We ran PET-MAD-S 1.6 (machine-learned potential) on Mg2CdHg2Te5 (space group I-4m2) (+3% biaxial strain in the (110) plane, other dimensions held) and found that its strain-induced change in total energy is 14.47 meV per atom and its mean in-plane stress σ<sub>∥</sub> (positive = tensile) is 2.098 GPa.
We ran DFT (PBE) on tetragonal LaNaO<sub>4</sub>V (space group I4mm, No. 107) (sheared by +5.4% between the [001] and [100] axes) and found that its D(E) averaged from about 0.2 eV below to about 0.2 eV above E<sub>F</sub> is 0.505 states/eV per atom, its spin polarization around the Fermi energy is 86.83 %, its maximum local spin moment is 0.703 μ_B, its strain-induced change in total energy is 6.555 meV per atom and its τ<sub>shear</sub> is 3.062 GPa.
When monoclinic Ca<sub>2</sub>N<sub>3</sub>V (space group C2/c, No. 15) (external pressure of 2 GPa) is calculated with DFT (PBEsol), the cell volume per atom is 13.4 A^3/atom. Experimentally, Ca2N3V (C2/c) at ambient pressure has a volume of 14.09 Å³/atom (293 K, diffraction).
When RhCoAl2 (space group P4/mmm) (-0.75% uniaxial strain along [100]) is calculated with RPBE (remark: without LO-TO splitting), the top zone-centre optical mode is 374 cm^-1.
We ran PET-OMat-S+D3(BJ) (machine-learned potential) on 6H-CSi (space group P6<sub>3</sub>mc, No. 186) and found that its cell volume per atom is 10.3 A^3/atom. In experiments on it, the volume is 10.36 Å³/atom (6-layer polytype, diffraction).
When hexagonal AuCo<sub>3</sub>Na<sub>2</sub> (space group P6<sub>3</sub>/mmc, No. 194) is calculated with DFT (PBE), the maximum local spin moment is 1.710 μ_B.
When an atomically thin sheet of BiSbSe<sub>3</sub> (+1% uniaxial strain along the shortest lattice vector) is calculated with HSE06@PBE, the theoretical E<sub>g</sub>^dir is 1.474 eV.
When monoclinic Al<sub>2</sub>GaO<sub>6</sub>Y (space group Pm, No. 6) is calculated with DFT (PBEsol), the ρ is 4.558 g cm⁻³, the nearest-neighbor distance averaged over all atoms is 1.867 Å, the a is 6.306 Å, the lattice constant b is 3.130 Å, the unit-cell edge length c is 11.72 Å and the conventional unit-cell parameter β is 103.6 °.
When ZnCdSn2O4 (space group Amm2) is calculated with MACE-MPA-0 (machine-learned potential), the cell volume per atom is 17.1 A^3/atom.
We ran revTPSS on NiAs-type CrTe (remark: not the ground state) and found that its magnetic moment per atom is 0.00 Bohr magnetons per atom. In the lab, it shows a saturation moment per atom of 1.2 μB (hexagonal pyrrhotite structure, 0 K).
We ran DFT (LDA) on trigonal O<sub>4</sub>SnZn<sub>3</sub> (space group P3m1, No. 156) (remark: doubtful: so small a gap may close between the k-points) and found that its theoretical band gap is 0.06 eV.
We ran PBE+D3(BJ) on monoclinic ordered Hf<sub>0.75</sub>Ti<sub>0.25</sub>Te<sub>2</sub> (space group P2/m, No. 10) and found that its cell volume per atom is 27.6 A^3/atom.